Calculated properties

Crystal, Space group, Case, Theory, Remark, Result, expt.
Ba2La2InGa3Al4, "I4mm, tetragonal", -, HSE06, -, volume 27.5 Å³ per atom, -
K2NaI2Br, Immm, -, HSE06, -, calculated lowest direct bandgap 4.982 eV, -
orthorhombic ZnGeN2, Pna21, +2.25% biaxial strain in the (001) plane, r2SCAN, -, strain energy 14.05 meV atom⁻¹; mean in-plane stress (negative in compression) 8.480 GPa, -
CsGeO6I, "P312, trigonal", -, LAK, -, calculated lowest direct bandgap 3.671 eV, -
ScAuO2, "P63/mmc, hexagonal", -, PBE0+SOC, -, calculated energy gap 3.40 eV, -
Ga2GeS, "R-3m, rhombohedral", constrained to the Sc2GeS lattice, r2SCAN, -, lowest zone-center optical phonon frequency (negative if imaginary) -85.34 cm^-1, -
ReFeB2, Amm2, -, r2SCAN, -, electronic DOS in a window of about ±0.2 eV centered on the Fermi energy 0.443 states/eV per atom; Fermi velocity averaged over the Fermi surface 4.132 10⁵ m/s; electron spin polarization in an energy window around EF -17.40 %; largest local spin magnetic moment μ_spin 2.163 μB, -
CuInGeS4, I-4, +3% biaxial strain in the (100) plane, SevenNet-l3i5 (machine-learned potential), -, volume 23.6 Å³ per atom, -
Hf2BiN, P63/mmc, -, MS1, -, heat of formation -0.84 eV/atom, -
Sc2Zn, "Cmcm, orthorhombic", -, PET-OMat-S (machine-learned potential), -, K0 64 GPa, -
HfIn6, "Fm-3m, cubic", -, WC, -, heat of formation -0.06 eV/atom, -
SrLaCo2N2, "P-4m2, tetragonal", -, TPSS, doubtful: it includes the strain energy of another functional's geometry, heat of formation -0.60 eV/atom, -
Rh3Ru, Pm-3m, -, HSE06, -, lowest zone-center optical phonon frequency (negative if imaginary) 183.4 cm^-1, -
CaCo2Si2, I4/mmm, -, PBEsol, without LO-TO splitting, highest phonon wavenumber at q = 0 (without LO–TO splitting) 404 cm^-1, -
MgLi2SiTe4, "I-42m, tetragonal", [100] axis strained uniaxially by -1%, PBEsol, -, calculated lowest direct bandgap 1.489 eV, -
Ca4PCl5, "C2/m, monoclinic", -, HSE06, without LO-TO splitting, highest phonon wavenumber at q = 0 (without LO–TO splitting) 296 cm^-1, -
NiIn2, "Fm-3m, cubic", -, TM, -, electronic DOS in a window of about ±0.2 eV centered on the Fermi energy 0.439 states/eV per atom; Fermi velocity averaged over the Fermi surface 9.783 10⁵ m/s, -
YRuSi, "P4/nmm, tetragonal", constrained to the YFeSi lattice, r2SCAN, -, mean nearest-neighbor separation 2.565 Å; mean distance d_avg of the 4 nearest atoms from the Ru site 2.380 Å, -
Na3Ag3SbAs, "R3m, rhombohedral", -, LDA, -, calculated energy gap 0.16 eV, -
MnGaGe, "P4/nmm, tetragonal", -, HISS, doubtful, volume 17.8 Å³ per atom, -
wolframite-type ScTaO4, -, [010] axis strained uniaxially by -1%, vdW-DF-cx, -, volume 11.5 Å³ per atom, -
BaV2As2O11, "R-3m, rhombohedral", -, HSE06, -, heat of formation -1.94 eV/atom, -
Ti3Zn, Pm-3n, -, PET-OMAD-S (machine-learned potential), -, polycrystalline longitudinal sound velocity 5.855 km/s; polycrystalline transverse sound velocity 3.247 km/s; Debye temperature derived from elastic moduli 432.8 K, -
HgSe, "Pnma, orthorhombic", "biaxial ε∥ = -2.25%, (100) plane", r²SCAN+D3(BJ), without LO-TO splitting, highest phonon wavenumber at q = 0 (without LO–TO splitting) 203 cm^-1, unstrained HgSe (F-43m): highest zone-centre phonon 132 cm⁻¹ (far-infrared reflectivity)